DFT results

PET-OMat-S (machine-learned potential) predicts that Ta₃Ge₄Si₂ (C2) has a ΔHf of -0.29 eV per atom. GGA-PBE predicts that B₂NP (R3m) has a ΔHf of -0.24 eV per atom. LDA gives InAlSb₂ (Pmn2₁) a ΔHf of -0.13 eV per atom. PET-OMat-S+D3(BJ) (machine-learned potential) gives Ga₂TeSe (R3m) a ΔHf of -0.41 eV per atom. When MoSe2 (P63/mmc) is measured, the formation enthalpy is -234.2 kJ/mol (powder, 298.15 K, fluorine-combustion calorimetry). PBE+D3(BJ) gives molybdenum diselenide (P2₁/m) a ΔHf of -0.56 eV per atom. LDA gives an isolated sheet of PbZnSeTe (R3m) (1L nanosheet) (remark: doubtful: it includes the strain energy of another functional's geometry) a ΔHf of -0.17 eV per atom. PET-MAD-S 1.6 (machine-learned potential) gives YSc₂Al₃N₆ (Cm) a ΔHf of -1.60 eV per atom. As measured, CrB (Cmcm) has a formation enthalpy of -75.31 kJ/mol (298 K). r2SCAN+rVV10 predicts that tetragonal chromium monoboride (remark: doubtful: it includes the strain energy of another functional's geometry) has a ΔHf of -0.41 eV per atom. r²SCAN gives Cs2Y2Hg2Se3S3 (Cm) a ΔHf of -1.48 eV per atom. LDA gives KLiTaNbO₆ (F4̄3m) a ΔHf of -2.90 eV per atom. PET-MAD-S 1.6 (machine-learned potential) predicts that La₆PbSn (P4/mmm) has a ΔHf of -0.49 eV per atom. GGA-PBEsol predicts that TiWAl3Sn (Fdd2) has a ΔHf of 0.04 eV per atom. GGA-PBEsol gives Sr2SbVO6 (Amm2) a ΔHf of -2.33 eV per atom. GGA-PBEsol gives TiNbCN (P6̄m2) a ΔHf of -1.07 eV per atom. AM05 gives BaGa5 (P6/mmm) (remark: doubtful: it includes the strain energy of another functional's geometry) a ΔHf of -0.30 eV per atom. GGA-PBEsol predicts that TiWN (Cm) (remark: doubtful: it includes the strain energy of another functional's geometry) has a ΔHf of -1.13 eV per atom. vdW-DF-C09 gives Al5In3P3As2Sb3 (Pm) (remark: doubtful: it includes the strain energy of another functional's geometry) a ΔHf of -0.24 eV per atom. In the lab, Si2N2O (Cmc21) shows a formation enthalpy of -887.5 kJ/mol (sinoite, 298.15 K). LAK predicts that sinoite (disilicon dinitride oxide) (remark: doubtful: it includes the strain energy of another functional's geometry) has a ΔHf of -1.85 eV per atom. r²SCAN predicts that Sc₃In₂GaN₆ (C2/m) has a ΔHf of -1.05 eV per atom. MACE-MPA-0 (machine-learned potential) gives FeB-type YNi (Pnma) a ΔHf of -0.43 eV per atom. PET-OMat-S (machine-learned potential) predicts that Cu₃NiZn₄ (I4/mmm) has a ΔHf of -0.13 eV per atom. When Al3Ni (orthorhombic, Pnma) is measured, the formation enthalpy is -150.6 kJ/mol, or -0.3902 eV/atom (298 K). MACE-MPA-0 (machine-learned potential) gives Al3Ni (Pm-3m) a ΔHf of -0.22 eV per atom. GGA-PBEsol predicts that Hf₃TiO₈ (Immm) has a ΔHf of -3.47 eV per atom. SevenNet-0+D3(BJ) (machine-learned potential) gives Cu4InGa3O8 (P-3m1) a ΔHf of -1.29 eV per atom. r2SCAN+rVV10 predicts that an isolated sheet of vanadium disulfide (P3̄m1) (1L nanosheet) has a ΔHf of -1.02 eV per atom. GGA-PBE gives Cs₃K₉In₂As₆ (Pm) a ΔHf of -0.39 eV per atom. GGA-PBEsol predicts that Mn3Fe3Co2 (P-4m2) (remark: doubtful) has a ΔHf of 0.06 eV per atom. r²SCAN predicts that TiMoC₂ (R3̄m) has a ΔHf of -0.58 eV per atom. GGA-PBEsol predicts that Ta₂WNbMo₂C₃N₃ (Cm) has a ΔHf of -0.64 eV per atom. r²SCAN predicts that YSi₂TaO₈ (I4̄) (remark: doubtful: it includes the strain energy of another functional's geometry) has a ΔHf of -3.14 eV per atom. Experimentally, ScP (Fm-3m) has a formation enthalpy of -343 kJ/mol (298 K, Knudsen effusion at 1767-2209 K). GGA-PBEsol predicts that rock-salt scandium phosphide has a ΔHf of -1.56 eV per atom. GGA-PBEsol predicts that Si₅CGe₄ (Imm2) has a ΔHf of 0.13 eV per atom.